Calculated properties

[PET-OMat-S (machine-learned potential)] VCo4Ni3Si4 (space group Pm): formation energy per atom = -0.45 eV atom⁻¹
[BLYP] Mo3S5Te, free-standing 2D crystal (remark: doubtful): electron affinity χ = 4.67 eV
[DFT-LDA] ZrSnTe4 (space group P-4m2) (remark: doubtful: it includes the strain energy of another functional's geometry): formation energy per atom = -0.31 eV atom⁻¹
[DFT-LDA] SnSi7 (space group P-43m) (remark: doubtful: the gap is so narrow that the bands may be crossed or inverted): calculated direct band gap = 0.139 eV
[DFT-LDA] Ga3AlSb3As (space group Amm2), +2.4% biaxial strain in the (001) plane: E(ε) − E(0) = 8.291 meV atom⁻¹, ⟨σ_∥⟩ (tension positive) = 1.991 GPa
[DFT (PBEsol)] Mg2Pb (space group Fm-3m), -3% uniaxial strain along [001]: V/N = 26.2 A^3/atom; vs measured: unstrained Mg2Pb (Fm-3m): volume = 26.38 Å³/atom (293 K, diffraction)
[PET-OMat-S+D3(BJ) (machine-learned potential)] magnesium silicon nitride (MgSiN2) (space group P3m1), on the lattice of MgGeN2: stiffness matrix element C44 = 66.21 GPa
[PBEsol+U] chromium niobate (CrNbO4) (space group Cmmm), spins alternating (010) planes: magnetization M = 0.00 μ_B/atom
[DFT (PBE)] CdZnSe2 (space group R-3m): calculated density = 6.492 g cm⁻³, mean nearest-neighbor separation = 2.743 Å, length of lattice vector a = 3.919 Å, unit cell dimension c = 19.37 Å, average distance from the Cd site to its 6 nearest neighbors = 2.858 Å
[DFT-LDA] Cd6Se5Te (space group Cm), -0.8% biaxial strain in the (100) plane: distance from Te to its farthest first-shell neighbor = 2.757 Å, strain perpendicular to the (100) plane = 0.917 %
[GW (G0W0@LDA)] rock salt lithium chloride: calculated direct band gap = 9.204 eV; vs measured: band gap = 9.4 eV
[DFT (PBEsol)] Pt3NiTi2Si2 (space group Pm) (remark: doubtful: it includes the strain energy of another functional's geometry): formation energy per atom = -0.74 eV atom⁻¹
[DFT (PBEsol)] GaAlP2 (space group R3m), at 6 GPa: ΔV/V = -5.949 %
[PBE+D3(BJ)] CdSn5O6 (space group Cm), +1.5% uniaxial strain along [100]: E(ε) − E(0) = 0.843 meV atom⁻¹, longitudinal stress in uniaxial tension (+) or compression (−) = 1.111 GPa
[WC] W2MoO9 (space group Cmmm), +2% biaxial strain in the (010) plane: calculated band gap E_g = 0.21 eV
[PBEsol+D3(BJ)] LiBeAs (space group P4/nmm), +2.25% biaxial strain in the (110) plane: V/N = 13.9 A^3/atom; vs measured: unstrained LiBeAs (P4/nmm): volume = 14.57 Å³/atom (diffraction)
[DFT (PBE)] Fe7Ni (space group C2/m), -2% biaxial strain in the (001) plane: DOS within ~0.2 eV of E_F = 0.990 states/eV per atom, spin polarisation near the Fermi level = 9.76 %, highest spin moment of any atom = 2.202 μ_B
[PET-OMat-S (machine-learned potential)] Ag4Te3 (space group R-3m): G_VRH = 10.28 GPa, E_Hill = 29.10 GPa, stiffness matrix element C11 = 70.23 GPa, stiffness matrix element C12 = 54.07 GPa, stiffness matrix element C13 = 49.55 GPa, stiffness matrix element C33 = 70.11 GPa
[DFT (PBE)] ZrHfSe4 (space group P4/mmm): calculated band gap E_g = 0.00 eV
[PET-OMAD-S (machine-learned potential)] HfTa2NbC4 (space group P2/m) (remark: without LO-TO splitting): highest optical phonon frequency at Γ = 711 1/cm
[PBE+D3(BJ)] Janus SnSSe (remark: without LO-TO splitting): highest optical phonon frequency at Γ = 308 1/cm
[DFT-LDA] AlCu (space group P-1), +1% uniaxial strain along [001]: DOS within ~0.2 eV of E_F = 0.217 states/eV per atom
[HSEsol] SiGe (space group Pmma), -1% biaxial strain in the (100) plane: calculated direct band gap = 0.962 eV
[PET-MAD-S 1.6 (machine-learned potential)] Li3La (space group Fm-3m): V/N = 25.4 A^3/atom